Within DFT (r2SCAN), La2 Rh1 Sn4 in Amm2 is found to have a crystallographic density Dx of 7.49 g/cm^3, a decomposition energy ΔEd (compound minus competing phases) of 29 meV atom⁻¹, a crystal binding energy relative to isolated atoms of 4.55 eV atom⁻¹ and a Fermi-level density of states of 0.52 per eV per atom.
Within r²SCAN+U, Mn1 O6 Ti1 Y2 in P21/c is found to have a magnetic moment per atom of 0.0 μB/atom.
Within r²SCAN+U, Tl3CoF6 in C2/m is found to have an atomic volume of 18 Å³/atom.
Al3 Ni1 Sc2 in P63/mmc was studied in DFT (r2SCAN), where its atomic volume equals 17 Å³/atom.
Ni1 O5 Rb4 in P-1 was studied in r²SCAN+U, where its maximum local magnetic moment equals 0.80 μ_B, its magnetization equals 0.00 T and its lowest energy among non-FM spin configurations, referenced to FM equals -1 meV per magnetic atom.
Within DFT (r2SCAN), Br5 Mn1 Ru1 in Cm is found to have a crystallographic density Dx of 4.60 g/cm^3, a decomposition energy ΔEd (compound minus competing phases) of 62 meV atom⁻¹ and a crystal binding energy relative to isolated atoms of 3.03 eV atom⁻¹.
spinel HgCr2O4 was studied in DFT (r2SCAN), where its K0 equals 181 GPa.
Fe2 I2 O1 in I4/mmm was studied in DFT (r2SCAN), where its crystallographic density Dx equals 5.21 g/cm^3 and its crystal binding energy relative to isolated atoms equals 3.64 eV atom⁻¹.
Within DFT (r2SCAN), trirutile Cr2TeO6 is found to have an atomic volume of 10 Å³/atom. Experiment gives it a volume of 10.35 Å³/atom (diffraction).
B3 Y1 in P4/mbm was studied in DFT (PBE), where its crystallographic density Dx equals 4.33 g/cm^3, its decomposition energy ΔEd (compound minus competing phases) equals 173 meV atom⁻¹, its crystal binding energy relative to isolated atoms equals 6.17 eV atom⁻¹ and its Fermi-level density of states equals 0.28 per eV per atom.
Within hybrid DFT (HSE06), O4 S1 Zn1 in I-42m is found to have a computed bandgap energy of 6.0 eV.
Ag1 Bi1 Se3 Sn1 in P3m1 was studied in HSEsol, where its ΔHf equals -0.3 eV atom⁻¹.
the Al2 Ge2 Mg1 (0001) surface in P-3m1 was studied in DFT (r2SCAN), where its work function equals 4.0 eV.
Ag1 La1 O2 in P63/mmc was studied in DFT (r2SCAN), where its crystallographic density Dx equals 5.95 g/cm^3 and its crystal binding energy relative to isolated atoms equals 5.49 eV atom⁻¹.
Fe1 Nb1 Si1 in Pnma was studied in DFT (PBE), where its atomic volume equals 14 Å³/atom.
Cl2 Li1 Tl1 in I4/mcm was studied in r²SCANh, where its atomic volume equals 24 Å³/atom.